Calculated properties

We ran r2SCAN on TaFeSi (space group Pnma, no. 62) and found that its net magnetization is 0.00 Bohr magnetons per atom.

We ran r2SCAN+rVV10 on K₂Ge₂O₅ (space group Cc, no. 9) and found that its self-trapped electron level depth is 2.16 eV and its stabilization energy due to electron self-trapping is 0.03 eV.

When CuCd₂GaTe₄(001) (space group I4̄2m, no. 121) is calculated with r2SCAN+rVV10, the surface energy σ is 0.54 J m-2.

When HfSnO4 (space group Cmmm) is calculated with r2SCAN+rVV10, the calculated bandgap energy is 3.04 eV.

We ran HSE06 on ordered MgTe₀.₂₅Se₀.₅S₀.₂₅ (space group Pmn2₁, no. 31) and found that its mean atomic volume is 27.0 Å³/atom.

We ran r2SCAN+rVV10 on In₂BiSe(110) (space group P4/mmm, no. 123) and found that its electron work function is 4.34 eV.

We ran r2SCAN+rVV10 on Ni₂CrTe₃ (space group P2₁/m, no. 11) and found that its highest magnetic moment on any atom is 2.95 Bohr magnetons, its magnetization is 0.00 T, its absolute value of the spin polarization at EF is 0.00 % and its ferromagnetic stabilization energy relative to the lowest competing magnetic order is -12 meV per magnetic atom.

We ran HSEsol on HgCd7Zn8Te12Se4 (space group P1) and found that its calculated Eg^SOC is 1.31 eV, its density ρ is 5.96 g/cm³ and its energy relative to the most stable decomposition products is 27 meV/atom.

We ran r2SCAN on CaPd₂Cu₃(112̄1) (space group P6/mmm, no. 191) (remark: on (11−21), with the saddle 0.83 eV below the gas) and found that its r2SCAN activation energy for CO₂ dissociation from the gas phase is 0.00 eV.

We ran r2SCAN on Lu₃Ni₂Ga₄(202̄1) (space group P6̄, no. 174) (spin-unpolarized) and found that its surface energy σ is 1.53 J m-2.

When Lu2ZrO5 (space group Cmcm) is calculated with r2SCAN+U ΔSCF, scaled to measurement, the lowest Ce³⁺ 4f–5d absorption energy is 3.06 eV.

When LiBiSi2O6 (space group C2/c) is calculated with an optimally tuned hybrid (PBE-based), the tuned SR EXX fraction is 30.4 % and the spread Ω of the Wannier function used in the optimal tuning is 0.94 Å².

When hexagonal ErInO₃ is calculated with r2SCAN+rVV10, the compression modulus is 170 GPa.

We ran HSE06 on PrCuS₂ (space group P2₁/c, no. 14) (remark: 4f levels left out) and found that its calculated smallest valence-to-conduction band separation at the same k-point is 2.05 eV.

When NiCo₃O₈ (space group R3̄m, no. 166) is calculated with r2SCAN+U+rVV10, the calculated bandgap energy is 1.34 eV.

In experiments on Mg3TeO6 (R-3), the density is 4.47 g/cm³ (rhombohedral Mg3TeO6 type, X-ray density). We ran r2SCAN+rVV10 on Mg₃TeO₆ (space group R3̄, no. 148) and found that its density ρ is 4.53 g/cm³, its energy relative to the most stable decomposition products is -47 meV/atom and its atomisation energy per atom is 4.90 eV per atom.

We ran the study of doping limits (r2SCAN, against HSE06's band edges) on stannite CuZn2GaSe4 (space group I-42m) and found that its n-type doping limit below the conduction band minimum is 0.54 eV and its p-type pinning energy relative to the VBM is 0.25 eV.

We ran HSEsol on Ga16MoTe7Se32 (space group I4/m) (remark: the magnetic order is undecided) and found that its highest magnetic moment on any atom is 2.78 Bohr magnetons and its magnetization is 0.03 T.

When Ti3MoC3 (space group Cmcm) is calculated with r2SCAN, the modulus of elasticity in shear is 158 GPa and the E-modulus is 391 GPa.

When Sm₃WO₇(011) (space group C222₁, no. 20) is calculated with r2SCAN (remark: may be polar), the surface energy σ is 0.94 J m-2.

When Nb₃Mo₃AlSn(32̄1̄2) (space group R3, no. 146) is calculated with r2SCAN, the surface energy σ is 2.47 J m-2.

Experimentally, SiO2 (P41212) has a volume of 14.11 Å³/atom (10 K, diffraction). We ran r2SCAN+rVV10 on alpha-cristobalite SiO₂ (space group P4₁2₁2, no. 92) and found that its mean atomic volume is 13.5 Å³/atom.

We ran r2SCAN+rVV10 on Ba₂RuO₃(001) (space group Immm, no. 71) and found that its IP is 1.66 eV.

When Sc3VO6 (space group R-3) is calculated with r2SCAN, the mean atomic volume is 11.5 Å³/atom.